DFT results

When Ga2BAs2Sb [#119] is calculated with MACE-MPA-0 (machine-learned potential), the energy of formation is 0.02 eV/atom. We ran WC on α-ThSi2-type calcium disilicide (remark: doubtful: it includes the strain energy of another functional's geometry) and found that its energy relative to the R-3m structure is -1.58 meV/atom. We ran GGA-PBEsol on NaN3 (sodium azide) [#166] (under 10 GPa) and found that its mean electron mass is 1.28 m_e. We ran PBE0 on GeSi3 [P-4m2] (+2.4% biaxial strain in the (110) plane) and found that its calculated band gap is 1.51 eV. When antifluorite Rb2S [Fm-3m] (+2.25% uniaxial strain along [001]) is calculated with r²SCAN, the volume is 39.5 Å³/atom. When unstrained Rb2S (Fm-3m) is measured, the volume is 37.31 Å³/atom (diffraction). When RhIrAl2 [P4/mmm] is calculated with GGA-PBE, the energy of formation is -1.00 eV/atom. We ran GGA-PBE on nitratine (NaNO3) [R-3c] (remark: doubtful: it includes the strain energy of another functional's geometry) and found that its energy of formation is -0.95 eV/atom. Experimentally, it has a formation enthalpy of -467 kJ/mol (298 K). When HfNbC2 [#164] is calculated with r²SCAN, the density of states within about 0.2 eV of the Fermi level is 0.301 states/eV per atom and the mean Fermi velocity is 5.780 10⁵ m/s. We ran PET-MAD-S 1.6 (machine-learned potential) on InBN2 [P-4m2] and found that its volume is 9.9 Å³/atom. We ran HSE06@PBE on LiBC [P63/mmc] (+1% uniaxial strain along [1-100], other dimensions held) and found that its calculated band gap is 1.60 eV. When rock-salt CaSe [Fm-3m] (-1% biaxial strain in the (001) plane) is calculated with GGA-PBEsol, the volume is 24.8 Å³/atom. We ran PBE+D4 on alpha-calcium and found that its density of states within about 0.2 eV of the Fermi level is 1.300 states/eV per atom, its mean Fermi velocity is 3.770 10⁵ m/s, its Drude plasma energy (mean over directions) is 4.173 eV and its resistivity times mean free path, ρλ (mean over directions) is 12.03 10⁻¹⁶ Ω m².